Q: What does GGA-PBE give for Hf3VO8 (Cm, No. 8)?
A: The highest spin moment of any atom is 0.987 μB.

Q: What does r²SCAN give for a tin dopant on a zirconium site (Sn(Zr)) in Hf2Zr2CN3 (R-3m, No. 166) (on 1 of 8 sublattice sites)?
A: The a is 3.258 Å, the unit cell dimension c is 31.96 Å, the average distance from the impurity site to the 6 nearest atoms is 2.411 Å and the relative change in volume per atom is 1.824 %.

Q: What does rigid-ion Morse (force field) give for Mg2SnGeO6 (R3, No. 146)?
A: The polycrystalline shear wave velocity is 3.885 km/s and the Debye temperature from elastic constants is 586.5 K.

Task: estimate the GGA-PBEsol result for a hafnium dopant on a zirconium site (Hf(Zr)) (site 1 of 2) in Zr3WRu2Si3 (Amm2, No. 38) (11.1% Hf-doped).
Answer: near-Fermi-level density of states (DOS, window half-width ≈ 0.4 eV) 0.384 states/eV per atom

Task: estimate the PET-OMat-S (machine-learned potential) result for the neutral carbon vacancy (V(C)) in Ge7C (P3m1, No. 156) (32-site supercell, μ_C at the C-rich limit).
Answer: formation enthalpy -1.7 eV

Task: estimate the DFT-LDA result for a zinc dopant on a silicon site (Zn(Si)) (next to 2 Si, 4 Ti and 3 Zr) in ordered Zr0.5Ti0.5Si (P21/m, No. 11) ((100) biaxial strain ε_∥ = +1% (ordered-cell indexing), 6.25% Zn).
Answer: near-Fermi-level density of states (DOS, window half-width ≈ 0.4 eV) 0.434 states/eV per atom

Task: estimate the GGA-PBEsol result for the (100) surface of CoCdAs (P4/nmm) (6.0 Å film).
Answer: mean nearest-neighbour (NN) spacing 2.456 Å, slab thickness between the outermost nuclei 4.452 Å and shortest nearest-neighbor distance 2.244 Å

Task: estimate the GGA-PBEsol result for the (100) MoFeP surface (Pnma, No. 62) (11.7-Å-thick slab) (remark: doubtful).
Answer: electron work function 4.8 eV

Q: What does GGA-PBE give for an antimony dopant on a magnesium site (Sb(Mg)) (site 1 of 3) in ordered Mg0.5Zn0.5O (P3m1, No. 156) (on 1 of 9 sublattice sites)?
A: The calculated largest gap near E_F is 1.336 eV and the calculated E_LUMO − E_HOMO is 0.000 eV.
Measurements on Mg0.5Zn0.5O (alloy, P63mc) find a band gap of 4.5 eV (film).

Q: What does GGA-PBE give for Fe2AlO4 spinel (remark: doubtful: it includes the strain energy of another functional's geometry)?
A: The formation enthalpy is -1.8 eV atom⁻¹.

Q: What does GGA-PBE give for MoP2 (C2/m)?
A: The a is 8.508 Å, the b-axis length is 3.164 Å, the unit cell dimension c is 7.509 Å, the density ρ is 5.943 g/cm³, the mean nearest-neighbour (NN) spacing is 2.399 Å and the lattice angle β of the conventional cell is 119.2 °.
Experimentally, MoP2 (C2/m) has c = 7.472 Å (X-ray diffraction, on the paper's own axes).

Task: estimate the GGA-PBE result for HfSiO4 (F-43m, No. 216).
Answer: volume 23 Å^3/atom
In experiments on HfSiO4 (I41/amd), the volume is 10.73 Å³/atom (diffraction).

Q: What does MACE-MPA-0 (machine-learned potential) give for the (110) TaMo2 surface (Fmmm, No. 69) (6.6-Å-thick slab)?
A: The γ_surf is 3.2 J/m^2.

Task: estimate the PBE+D3 result for the (100) ε-Ag3Sn surface (Pmmn, No. 59) (9.6-Å-thick slab).
Answer: near-Fermi-level density of states (DOS, window half-width ≈ 0.2 eV) 0.269 states/eV per atom

Task: estimate the GGA-PBE result for the (110) surface of BeZnO2 (I-42d) (7.6 Å film).
Answer: conduction band minimum below the vacuum level 3.6 eV

Q: What does optB88-vdW give for Li2AuGa (F-43m) (remark: doubtful: it includes the strain energy of another functional's geometry)?
A: The formation enthalpy is -0.5 eV atom⁻¹.

Q: What does GGA-PBEsol give for an antimony dopant on a germanium site (Sb(Ge)) (next to 3 Si and 1 Sn) in SnSi2Ge3 (P3m1, No. 156) (16.7% Sb-doped)?
A: The a is 4.097 Å, the unit cell dimension c is 10.24 Å, the average distance from the impurity site to the 4 nearest atoms is 2.695 Å and the relative change in volume per atom is 4.862 %.

Task: estimate the PET-OMat-S (machine-learned potential) result for the neutral phosphorus vacancy (V(P)) in Au3PS3 (R3c, No. 161) (pure-element reservoirs, 28-atom supercell).
Answer: formation enthalpy 2.3 eV

Q: What does GGA-PBEsol give for the (110) zincblende AlAs surface (F-43m, No. 216) (8.0-Å-thick slab)?
A: The mean nearest-neighbour (NN) spacing is 2.439 Å, the slab thickness between the outermost nuclei is 6.526 Å and the shortest nearest-neighbor distance is 2.430 Å.

Task: estimate the GGA-PBEsol result for the (100) BaFe2PAs surface (I4mm, No. 107) (3.8-Å-thick slab).
Answer: magnetic moment per atom 0.8 Bohr magnetons per atom

Q: What does LAK give for the (001) surface of LiAlO2 (P41212) (6.3 Å film) (remark: doubtful: it includes the strain energy of another functional's geometry)?
A: The γ_surf is 1.8 J/m^2.

Task: estimate the PET-OMAD-S (machine-learned potential) result for the (10-10) surface of RuCu (R-3m) (5.3 Å film).
Answer: γ_surf 2.3 J/m^2

Q: What does optB88-vdW give for the neutral germanium vacancy (V(Ge)) (next to 4 Sn) in ordered Sn0.5Ge0.25Si0.25 (P3m1, No. 156) (32-atom simulation cell)?
A: The near-Fermi-level density of states (DOS, window half-width ≈ 0.4 eV) is 0.260 states/eV per atom.

Q: What does GGA-PBE give for the (001) rocksalt RbF surface (Fm-3m, No. 225) (17.2-Å-thick slab)?
A: The γ_surf is 0.1 J/m^2.